Simulation summary

Within PBEsol+DMFT, cubic Hf-Zr-Mn compound HfZrMn₄ in F4̄3m ([110] axis strained by +1%, remaining dimensions unchanged) is found to have a largest long-lived d-shell local moment in the paramagnetic state of 0.861 μB, a maximum equal-time d-shell moment of 2.206 μB and a m*/m_band of 1.886.
Within PET-MAD-S 1.6 (machine-learned potential), orthorhombic calcium lead selenide CaPb₃Se₄ in Cmmm (remark: without LO-TO splitting) is found to have a maximum zone-center phonon frequency (no LO-TO splitting) of 178 cm-1.
monoclinic MgPbHgSnTe₄ in P2/m was studied in PET-MAD-S 1.6 (machine-learned potential), where its bulk modulus B equals 43 GPa.
Experimentally, unstrained ZnSnO3 (R-3) has a band gap of 3.7 eV (powder, optical absorption). Within TASK, ZnSnO3 in Amm2 (on the lattice of ZnGeO3) is found to have a calculated smallest direct gap of 1.752 eV.
SrPdAg4 in P-6m2 was studied in r2SCAN, where its near-Fermi-level density of states (DOS, window half-width ≈ 0.2 eV) equals 0.274 states/eV per atom, its ħω_p (directional average) equals 5.558 eV, its ħω_p,ab equals 5.267 eV, its ħω_p,c equals 6.098 eV, its ρ × λ (directional average) equals 15.19 10⁻¹⁶ Ω m² and its ab-plane ρ × λ equals 16.84 10⁻¹⁶ Ω m².
trigonal gallium aluminum nitride GaAl₂N₃ in P3̄m1 (under 6 GPa) was studied in PBEsol, where its V/N equals 8 Å³ per atom.
hexagonal copper zinc germanide Cu₆ZnGe in P6̄m2 was studied in HSE06, where its near-Fermi-level density of states (DOS, window half-width ≈ 0.2 eV) equals 0.258 states/eV per atom.
Within r2SCAN, orthorhombic Ga₅Al₃Sb₄As₄ in Amm2 is found to have an a-axis lattice constant of 4.182 Å, a b-axis length of 16.72 Å, a lattice parameter c of 11.83 Å, a D_calc of 4.883 g/cc, a mean NN distance of 2.529 Å and a shortest Sb–neighbor distance in the first coordination shell of 2.614 Å.
Within PBEsol, cubic lithium hafnium iridium germanide LiHfIrGe in F4̄3m (+1.5% shear, axes [001] and [110]) is found to have an E(ε) − E(0) of 1.138 meV/atom and a shear component of the stress tensor of 1.639 GPa.
Ag2Ga2TeSe3 in C2 was studied in HSE06, where its D_calc equals 5.636 g/cc, its mean NN distance equals 2.513 Å, its a-axis lattice constant equals 12.77 Å, its b-axis length equals 6.067 Å, its lattice parameter c equals 6.179 Å and its angle β between the conventional lattice vectors a and c equals 117.6 degrees.
Within r2SCAN, Tl2PdHgBr6 in C2/m is found to have a wavenumber of the lowest-lying optical phonon at the Brillouin zone centre (negative if imaginary) of 21.22 cm-1, a ⟨ε∞⟩ of 4.681 and a zero-frequency electronic refractive index (directional average) of 2.164.
Within PBEsol+DMFT, orthorhombic strontium manganese phosphide SrMn₂P₂ in Fmmm is found to have a largest long-lived d-shell local moment in the paramagnetic state of 1.325 μB, a maximum equal-time d-shell moment of 2.295 μB and a m*/m_band of 2.840.
Within r2SCAN+D3(BJ)-ATM, RbTaF6 in Fm-3m (-1% uniaxial strain along [001]) is found to have an E(ε) − E(0) of 0.345 meV/atom and a σ_uniaxial (tensile > 0) of -0.441 GPa.
Within r2SCAN, β-HfMo₂O₈ is found to have a V/N of 13 Å³ per atom.
Within HSE06, tetragonal K₂MoOF₅ in I4mm is found to have a wavenumber of the lowest-lying optical phonon at the Brillouin zone centre (negative if imaginary) of -65.02 cm-1.
Within r2SCAN, cubic rubidium potassium sulfide RbKS in F4̄3m is found to have an electron band mass of 0.37 m_e.
Within rVV10, trigonal calcium zinc phosphide CaZn₂P₂ in P3̄m1 ([112̄0] axis strained by +4.5%, remaining dimensions unchanged) is found to have a calculated smallest direct gap of 0.685 eV.
PbGeSTe in Cm was studied in r2SCAN, where its electron band mass equals 0.21 m_e.
rhombohedral aluminum silicide Al₆Si₅ in R3̄c ((0001) biaxial strain, ε∥ = -2.4%, ε⊥ = 0) was studied in HSE06, where its mean NN distance equals 2.421 Å, its shortest Si–neighbor distance in the first coordination shell equals 2.352 Å and its longest Si–neighbour distance in the first coordination sphere equals 2.560 Å.
rock salt PbSe in Fm3̄m (+1.5% shear, axes [110] and [001]) was studied in HSE06, where its mean NN distance equals 3.086 Å, its shortest Se–neighbor distance in the first coordination shell equals 3.086 Å and its longest Se–neighbour distance in the first coordination sphere equals 3.086 Å.
Within optB86b-vdW, cubic V-Mo-Ru compound V₂MoRu in Fm3̄m is found to have a V/N of 14 Å³ per atom.
In the lab, Zr3GeO8 (I-42m) shows a volume of 10.91 Å³/atom (diffraction). Zr3GeO8 in Pmmm was studied in SevenNet-0 (machine-learned potential), where its V/N equals 13 Å³ per atom.
Within OFR2, tetragonal MgMnPt₄Au₂N₂ in I4/mmm (remark: not the ground state) is found to have an enthalpy of formation of 0.0 eV/atom.
Within PBEsol, Cs2Rb2K3NaS4 in Fmm2 is found to have an ε(0) of 11.
Within vdW-DF2, LaTlS2 in R3m is found to have a calculated smallest direct gap of 2.569 eV.
trigonal V₂TiSiC₄ in P3m1 (+0.75% uniaxial deformation along [0001]) was studied in LDA, where its V/N equals 11 Å³ per atom.
In2Ga2AlAs5 in I-4m2 was studied in PBEsol, where its enthalpy of formation equals -0.3 eV/atom.
Within RS-DDH, tetragonal Ga₂PSb in I4̄2d is found to have a calculated band gap Eg of 1.3 eV.
MnGaSn in I4mm (+0.5% biaxial strain in the (001) plane) was studied in HISS, where its total magnetic moment per atom equals 0.0 μ_B/atom.
Within PBEsol, cubic Hf-Au-Cu-Zn compound HfAuCuZn in F4̄3m is found to have a V/N of 16 Å³ per atom.
orthorhombic Mg-Pd compound MgPd₅ in Cmmm (+2.4% isotropic strain within the (001) plane) was studied in HISS, where its V/N equals 15 Å³ per atom.
Within HSE06, monoclinic Cs₂KRbO₄Cl₂ in Cm is found to have an enthalpy of formation of -1.1 eV/atom.